{"formula": "γ-TiCu", "sg": "P4/nmm", "xc": "DFT (LDA)", "remark": "doubtful: it includes the strain energy of another functional's geometry", "ΔH_f [eV per atom]": -0.15, "measured": "formation enthalpy -22.2 kJ/mol (powder, calorimetry)"}
{"formula": "TiMoN2", "sg": "P-6m2", "xc": "DFT (PBE)", "ΔH_f [eV per atom]": -0.94}
{"formula": "C49 HfSi2", "sg": "Cmcm", "xc": "MACE-MPA-0 (machine-learned potential)", "ΔH_f [eV per atom]": -0.59}
{"formula": "ordered Ge2Sn0.5Si0.5N4", "sg": "Pm", "xc": "DFT (PBEsol)", "ΔH_f [eV per atom]": -0.25}
{"formula": "GeSe2", "sg": "P-3m1", "xc": "DFT (r2SCAN)", "remark": "doubtful: it includes the strain energy of another functional's geometry", "ΔH_f [eV per atom]": -0.15, "measured": "GeSe2 (P21/c): formation enthalpy -102 kJ/mol (by combustion calorimetry in fluorine)"}
{"formula": "Si2CSn", "sg": "I-42d", "xc": "DFT (PBEsol)", "ΔH_f [eV per atom]": 0.29}
{"formula": "FeB-type TiSi", "xc": "WC", "remark": "doubtful: it includes the strain energy of another functional's geometry", "ΔH_f [eV per atom]": -0.84, "measured": "formation enthalpy -39.2 kcal/mol, or -0.85 eV/atom (298 K)"}
{"formula": "TiMo3CN", "sg": "Imm2", "xc": "DFT (PBEsol)", "ΔH_f [eV per atom]": -0.51}
{"formula": "Sb3GaSe4Te2", "sg": "Cm", "xc": "DFT (LDA)", "remark": "doubtful: it includes the strain energy of another functional's geometry", "ΔH_f [eV per atom]": -0.23}
{"formula": "ordered Hf0.5Zr0.5Ge0.5Si0.5O4", "sg": "I-4", "xc": "r2SCAN+D3(BJ)", "ΔH_f [eV per atom]": -3.13}
{"formula": "IrPtGe2", "sg": "Pmn2_1", "xc": "DFT (PBEsol)", "ΔH_f [eV per atom]": -0.47}
{"formula": "ordered SrHf0.5Zr0.25Ti0.25O3", "sg": "P4/m", "xc": "DFT (PBEsol)", "ΔH_f [eV per atom]": -3.42}
{"formula": "GaAl5N6", "sg": "P31m", "xc": "r2SCAN+D3(BJ)", "remark": "doubtful: it includes the strain energy of another functional's geometry", "ΔH_f [eV per atom]": -1.49}
{"formula": "LiAg3Cl4", "sg": "C2/m", "xc": "PET-OMat-S+D3(BJ) (machine-learned potential)", "ΔH_f [eV per atom]": -0.96}
{"formula": "ordered In0.5Ga0.5Sb", "sg": "P3m1", "xc": "DFT (PBE)", "ΔH_f [eV per atom]": -0.11}
{"formula": "Pb3S2Se", "sg": "Immm", "xc": "DFT (LDA)", "remark": "doubtful: it includes the strain energy of another functional's geometry", "ΔH_f [eV per atom]": -0.60}
{"formula": "Y2ScAlO6", "sg": "R-3", "xc": "DFT (PBEsol)", "ΔH_f [eV per atom]": -3.49}
{"formula": "ordered Sc0.5In0.5N", "sg": "P4/mmm", "xc": "DFT (PBEsol)", "remark": "doubtful: it includes the strain energy of another functional's geometry", "ΔH_f [eV per atom]": -0.90}
{"formula": "zinc-blende GaP", "xc": "PBE+D3", "remark": "doubtful: it includes the strain energy of another functional's geometry", "ΔH_f [eV per atom]": -0.44, "measured": "formation enthalpy -102.5 kJ/mol (cubic, 298 K)"}
{"formula": "Ca2N", "sg": "R-3m", "xc": "DFT (PBE)", "ΔH_f [eV per atom]": -0.76}
{"formula": "GaAlO3", "sg": "R32", "xc": "DFT (LDA)", "remark": "doubtful: it includes the strain energy of another functional's geometry", "ΔH_f [eV per atom]": -2.83}
{"formula": "B4Sb3As", "sg": "P-43m", "xc": "AM05", "ΔH_f [eV per atom]": 0.31}
{"formula": "YScAlN3", "sg": "C2/m", "xc": "DFT (PBE)", "ΔH_f [eV per atom]": -1.43}
{"formula": "ordered YCI0.5Br0.5", "case": "two-dimensional crystal", "xc": "DFT (r2SCAN)", "remark": "doubtful: it includes the strain energy of another functional's geometry", "ΔH_f [eV per atom]": -1.28}